DFT results

Task: estimate the GGA-PBE result for InNa3O2 [Pmmm].
Answer: DOS near E_F (about ±0.4 eV) 0.248 states/eV per atom

Q: What does GGA-PBEsol give for beta-InGaO₃ (remark: doubtful: it includes the strain energy of another functional's geometry)?
A: The ΔH_f is -1.72 eV atom⁻¹.

Task: estimate the GGA-PBE result for gamma-molybdenum monocarbide (-1% [0001] uniaxial strain) (remark: without LO-TO splitting).
Answer: top zone-centre optical mode 599 cm^-1

When LiIrF6 (R-3) is measured, the volume is 12.60 Å³/atom (diffraction).
Task: estimate the GGA-PBE result for LiIrF6 [R-3].
Answer: volume 13.7 Å^3/atom

Q: What does GGA-PBEsol give for Mo₂GaC MAX phase [P6₃/mmc] (biaxial ε_∥ = -1.2%, (0001) plane)?
A: The volume is 12.9 Å^3/atom.

Task: estimate the GGA-PBEsol result for TaTe4 [P4/mcc].
Answer: minimum optical phonon frequency ω_min at the Γ point (imaginary modes negative) 53.35 cm^-1

Task: estimate the GGA-PBE result for phenacite-type trigermanium tetranitride (+3% biaxial strain parallel to (0001), zero out-of-plane strain).
Answer: conduction-band effective mass 0.21 m_0

Task: estimate the rigid-ion Morse (force field) result for SnSi₂O₆ [C2/c] (biaxial ε_∥ = -0.5%, (100) plane).
Answer: E_strain 0.513 meV per atom and mean in-plane normal stress in the tension-positive convention -1.357 GPa

Q: What does r²SCAN+rVV10 give for PbCaZr₂O₆ [Cmmm]?
A: The bulk modulus B_0 is 166 GPa.

Task: estimate the SevenNet-0 (machine-learned potential) result for gadolinium orthovanadate (GdVO₄) [I4₁/amd] (biaxial ε_∥ = +1%, (001) plane).
Answer: E_strain 1.692 meV per atom and mean in-plane normal stress in the tension-positive convention 1.859 GPa

Task: estimate the DFT-LDA result for Ti₂P₂As₃Cl₃ [Cm].
Answer: minimum optical phonon frequency ω_min at the Γ point (imaginary modes negative) -46.36 cm^-1

Task: estimate the PBEsol+D3(BJ) result for CSi₂O₆ [C2].
Answer: calculated band gap 6.19 eV

Q: What does MACE-MPA-0 (machine-learned potential) give for Pb₂SnNbO₆ [P4/mmm] (remark: without LO-TO splitting)?
A: The top zone-centre optical mode is 590 cm^-1.

Q: What does PET-OMAD-S (machine-learned potential) give for cubic aluminum monophosphide?
A: The volume is 20.5 Å^3/atom.

Task: estimate the GGA-PBE result for Cu₂TlInSe₄ [I4̄] (-2.4% [001] uniaxial strain).
Answer: a 5.966 Å, c-axis length 11.64 Å, mass density 6.107 g/cm³, ⟨d_NN⟩ 2.503 Å, shortest Cu nearest-neighbour distance 2.436 Å and longest Cu bond length in the first coordination shell 2.445 Å

Task: estimate the GGA-PBEsol result for ScInAl₂O₆ [R3] (biaxial ε_∥ = -2%, (101̄0) plane) (remark: doubtful).
Answer: reciprocal of the direction-averaged inverse hole effective mass 1.032 m_0

Q: What does HSE06@PBE give for ordered Hf₀.₅Zr₀.₅O₂ [Pc]?
A: The calculated direct band gap is 5.757 eV.

Task: estimate the GGA-PBEsol result for MnFePd₃Pt₃ [Amm2] (in the MnFePd₃Ni₃ lattice).
Answer: ⟨d_NN⟩ 2.592 Å and mean bond length between the Pt site and its 12 nearest neighbours 2.608 Å

Q: What does rev-vdW-DF2 give for tetradymite-type Sb₂SeTe₂?
A: The minimum optical phonon frequency ω_min at the Γ point (imaginary modes negative) is 45.60 cm^-1.

Task: estimate the PBE+U result for Sr₂GdMn₃O₈ [P4/mmm].
Answer: ΔH_f -2.71 eV atom⁻¹

Q: What does vdW-DF-C09 give for FeNiB₂ [I4̄m2] (biaxial ε_∥ = +2.4%, (100) plane)?
A: The DOS near E_F (about ±0.2 eV) is 0.635 states/eV per atom, the spin polarization near E_F is -31.78 % and the maximum spin magnetic moment on a single atom is 1.311 μB.

Q: What does GGA-PBE give for MnFe3 [C2/m] (+3% uniaxial strain along [001])?
A: The DOS near E_F (about ±0.4 eV) is 1.188 states/eV per atom, the maximum spin magnetic moment on a single atom is 1.971 μB and the tension-positive uniaxial stress is 12.07 GPa.

Q: What does PBE+D3(BJ) give for ScSbTe₃ [C2/m]?
A: The mean bond length between the Sc site and its 5 nearest neighbours is 2.968 Å.

Q: What does GGA-PBEsol give for AuCuSn₈ [C222] (-1% [100] uniaxial strain)?
A: The volume is 24.0 Å^3/atom.

Q: What does WC give for Fe2Ni [I4/mmm] (at 1.5 GPa)?
A: The DOS near E_F (about ±0.2 eV) is 0.763 states/eV per atom, the mean Fermi velocity ⟨v_F⟩ is 3.741 10⁵ m/s, the spin polarization near E_F is -30.81 % and the maximum spin magnetic moment on a single atom is 2.491 μB.

Q: What does r²SCAN+rVV10 give for HfTiNb₂Si₄ [Pmmm]?
A: The DOS near E_F (about ±0.2 eV) is 0.473 states/eV per atom.

In the lab, unstrained Cs2O (R-3m) shows a volume of 33.10 Å³/atom (diffraction).
Q: What does DFT-LDA give for anti-CdCl2-type dicesium oxide (biaxial ε_∥ = +2.4%, (0001) plane)?
A: The volume is 31.4 Å^3/atom.

Q: What does optB88-vdW give for Mg₂Zn₂S₃Se [Amm2] (biaxial ε_∥ = -1%, (100) plane)?
A: The calculated band gap is 2.27 eV.

Q: What does GGA-PBEsol give for a sheet of TaVS2Se2?
A: The magnetic moment per atom is 0.17 μ_B/atom.

Task: estimate the GGA-PBEsol result for B1 gallium(III) antimonide.
Answer: volume 23.1 Å^3/atom

In experiments on MnSO4 (Cmcm), the volume is 12.09 Å³/atom (diffraction).
Task: estimate the PBE+U result for α-manganous sulfate.
Answer: volume 12.7 Å^3/atom

Q: What does PBE+D3(BJ) give for zirconium chloride (ZrCl₄) [P2/c] (-1% [100] uniaxial strain) (remark: without LO-TO splitting)?
A: The top zone-centre optical mode is 397 cm^-1.